rhombohedral Ca1 O2 Yb1 in R3̄m, no. 166 / PBE0 / V/N: 14.2 Å³/atom
tetragonal Li1 Na1 Se1 in P4/nmm, no. 129 / r2SCAN / formation energy per atom: -1.36 eV per atom
MgNi8 in Cmmm / r2SCAN / V/N: 11.1 Å³/atom
layered LiCoO₂ in R3̄m, no. 166 / r2SCAN+U+rVV10 / formation energy per atom: -1.69 eV per atom [lab value: formation enthalpy = -678.1 kJ/mol (powder, 298 K, high-temperature oxide melt drop solution calorimetry)]
tetragonal Ge2 Ra1 in I4₁/amd, no. 141 / r2SCAN / formation energy per atom: -0.45 eV per atom
cubic Ba2 Hf1 O6 Sn1 in Fm3̄m, no. 225 / HSEsol / calculated min. direct gap: 6.14 eV / calculated band-gap energy (incl. SOC): 6.14 eV / crystallographic density Dx: 7.97 g/cm³ / decomposition energy (negative if stable): -8 meV per atom
hexagonal Au1 Ba5 Ga5 in P6̄m2, no. 187 / r2SCAN / crystallographic density Dx: 6.10 g/cm³ / decomposition energy (negative if stable): 63 meV per atom / cohesive energy of the solid: 3.03 eV per atom / electronic DOS g(EF): 0.66 per eV per atom
hexagonal In1 Y3 in P6₃/mmc, no. 194 / r2SCAN / formation energy per atom: -0.35 eV per atom